According to r2SCAN, W2Tc5Ge2 (Cmcm, #63) has an incompressibility of 285 GPa. According to r²SCAN+U, CuPt2RhO6 (C2/m, #12) has an incompressibility of 95 GPa. According to r2SCAN, ZrRuSi (P-62m, #189) has an incompressibility of 203 GPa. At the r²SCAN+rVV10 level, SeO2 (Pna2_1, #33) shows an incompressibility of 24 GPa. At the r²SCAN+rVV10 level, Cd2GaAsS2 (Cmc2_1, #36) shows an incompressibility of 66 GPa. According to r²SCAN+rVV10, ordered SiTe0.5S0.5 (P1, #1) has an incompressibility of 27 GPa. At the r²SCAN+rVV10 level, CaZrTiN3 (P3m1, #156) shows an incompressibility of 209 GPa. At the r2SCAN level, Ca2Nb2O7 (Cc, #9) shows an incompressibility of 144 GPa. According to r2SCAN, InSi4P (C2, #5) has an incompressibility of 70 GPa. According to r2SCAN, CoNiBe6 (Fm-3m, #225) has an incompressibility of 156 GPa. According to r²SCAN+U, ordered W0.5Mo0.5O2 (Cmmm, #65) has an incompressibility of 234 GPa. At the r2SCAN level, Hf5AlSi2 (I4/mcm, #140) shows an incompressibility of 134 GPa. At the r2SCAN level, FeWO4 (P2/c) shows an incompressibility of 135 GPa. As measured, it has a bulk modulus of 136 GPa (powder, high-pressure XRD to 20 GPa). At the r2SCAN level, ZrTiCN (R3m) shows an incompressibility of 256 GPa. According to r2SCAN, FeNiB2 (Amm2, #38) has an incompressibility of 262 GPa. According to r²SCAN+rVV10, Mo4S7 (Pm, #6) has an incompressibility of 50 GPa. At the r2SCAN level, Zr4O5N2 (Cc, #9) shows an incompressibility of 212 GPa. At the r²SCAN+U level, Mg2VWO6 (P1, #1) shows an incompressibility of 167 GPa. At the r2SCAN level, GdYO2Te (I4mm, #107) shows an incompressibility of 84 GPa. At the r2SCAN level, Zr2Si3 (Pmmn, #59) shows an incompressibility of 136 GPa. According to r²SCAN+rVV10, Sr2HfTaO6 (P2_1/c, #14) has an incompressibility of 178 GPa. According to r2SCAN, IrSn4 (P3_121, #152) has an incompressibility of 90 GPa. At the r2SCAN level, Re3B (R-3c) shows an incompressibility of 359 GPa. As measured, Re3B (Cmcm) has a bulk modulus of 409 GPa (high-pressure X-ray diffraction). At the r2SCAN level, BeGaBO4 (I2_12_12_1, #24) shows an incompressibility of 208 GPa. At the r2SCAN level, KTl5O3 (P31m, #157) shows an incompressibility of 22 GPa. At the r²SCAN+rVV10 level, HfTeSe (P6_3mc, #186) shows an incompressibility of 30 GPa. At the r2SCAN level, In3GeO6 (Cmc2_1, #36) shows an incompressibility of 143 GPa. According to PBEsol, Li3Pd2Be13 (P-6m2) has an incompressibility of 107 GPa. At the r2SCAN level, TiMoRe2 (I4/mmm, #139) shows an incompressibility of 289 GPa. According to PBEsol, ScGeO (P4/nmm, #129) has an incompressibility of 106 GPa. At the r2SCAN level, HfSnO4 (C2/c) shows an incompressibility of 209 GPa. According to r2SCAN, Zn2PtO4 (P2/c, #13) has an incompressibility of 174 GPa.